Computed values

Compound & Space group & System & Functional & Remark & Calculated lowest direct bandgap [eV] & expt. \\
\hline
hexagonal GST147 & - & - & HSE06@PBE & doubtful: the step to a band edge, which was taken from another method's bands, may not hold here & 0.240 & - \\
GaTe & - & sheet, +3% uniaxial strain in its plane, at right angles to a shortest lattice vector & HSE06 & - & 2.457 & - \\
Ge₂BiSb₃Te₈ & - & two-dimensional structure, +2.25% biaxial strain in its plane & GLLB-SC & - & 0.636 & - \\
Ga₂Al₅As₇ & C2 & C2 order with 43% unlike pairs & HSE06@PBE & - & 2.249 & - \\
trisilicon tetranitride & Fd-3m & on the lattice of Ge3N4 & HSE06@PBE & - & 3.875 & unstrained Si3N4 (cubic spinel, Fd-3m): band gap = 4.8 eV (powder, soft X-ray absorption and emission spectroscopy) \\
WSTe & R3m & - & GW (G₀W₀@PBEsol) & - & 1.788 & - \\
SiGe & P3m1 & +2% biaxial strain in the (0001) plane & PBE & - & 0.197 & - \\
CuScF₄ & R-3m & - & revPBE & - & 0.810 & - \\
ordered CuIn₀.₅Al₀.₅O₂ & P2/m & -2.4% biaxial strain in the (001) plane, other dimensions held & HSE06 & - & 2.642 & - \\
SnWO₅ & I4mm & - & HSE06@PBE & - & 4.194 & - \\
ScLuO₃ & P-3m1 & - & PBE & - & 3.980 & - \\
ordered Sn₀.₂₅Ge₀.₂₅Si₀.₅O₂ & P1 & -1.5% biaxial strain in the (001) plane & PBE & - & 3.046 & - \\
C40 CrSi2 & P6222 & +3% uniaxial strain along [0001], other dimensions held & GW (G₀W₀@PBE) & - & 0.756 & unstrained CrSi2 (P6222): smallest direct gap = 0.67 eV (optical absorption) \\
chalcopyrite CdGeP2 & I-42d & - & r2SCAN & - & 1.237 & band gap = 1.8 eV (chalcopyrite, 298 K) \\
cubic perovskite calcium titanium oxide & - & +2% biaxial strain in the (001) plane & PBE & - & 2.302 & unstrained CaTiO3 (orthorhombic perovskite, Pnma): smallest direct gap = 3.5 eV (Gamma-Gamma, approximate) \\
LiCaGaAs₂ & P3m1 & - & r2SCAN0 & - & 1.141 & - \\
wurtzite cuprous iodide & - & +1% uniaxial strain along [0001] & MS2 & - & 1.437 & unstrained CuI (zincblende, F-43m): band gap = 3.1 eV \\
CaNbAsO₆ & P312 & - & PW91 & - & 2.470 & - \\
Cu₂ScAlO₄ & P2/m & - & WC & - & 2.040 & - \\
HfSi₅C₆ & P3m1 & - & LDA (VWN) & - & 1.119 & - \\
WGePbO₆ & P2 & at 1 GPa & PBEsol & - & 3.401 & - \\
ordered Na₀.₅Li₀.₅BiO₃ & Cmmm & on the lattice of NaLiNb2O6 & PBE & doubtful: the gap is so narrow that the bands may be crossed or inverted & 0.442 & - \\
BN & Fmm2 & - & AM05 & - & 4.458 & BN (hexagonal (layered), P63/mmc): smallest direct gap = 6.42 eV (film, 300 K, photocurrent excitation spectroscopy) \\
PbNbAsO₆ & P312 & - & GW (G₀W₀@PBE) & - & 2.780 & - \\
21R-carborundum & - & -0.8% biaxial strain in the (0001) plane & PBEsol+D3(BJ) & - & 2.843 & unstrained SiC (3C, F-43m): smallest direct gap = 6.0 eV (298 K) \\
2H-tungsten(IV) selenide & - & -3.6% biaxial strain in the (0001) plane, other dimensions held & GFN1-xTB (tight binding) & - & 1.697 & unstrained WSe2 (2H, P63/mmc): smallest direct gap = 1.73 eV \\
ordered RbTa₀.₅Nb₀.₅O₃ & P4/mmm & - & HSE06@PBE & - & 3.780 & - \\
Ga3AlN4 & Amm2 & +2% uniaxial strain along [010] & WC & - & 2.084 & Ga3AlN4 (alloy, P63mc): band gap = 3.95 eV (film, 106 nm, 300 K, spectroscopic ellipsometry) \\
fluorite cadmium(II) fluoride & Fm-3m & on the lattice of CaF2 & HSE06 & - & 5.297 & unstrained CdF2 (Fm-3m): smallest direct gap = 8.7 eV \\
anhydrite II (calcium sulphate) & - & +1.6% uniaxial strain along [100], other dimensions held & mBJ & - & 8.294 & - \\
La₄O₄SSe & P2/m & +3.6% biaxial strain in the (001) plane, other dimensions held & PBEsol & - & 2.448 & - \\
double perovskite NaLa₂TaO₆ & - & - & HSE06@PBE & - & 6.295 & - \\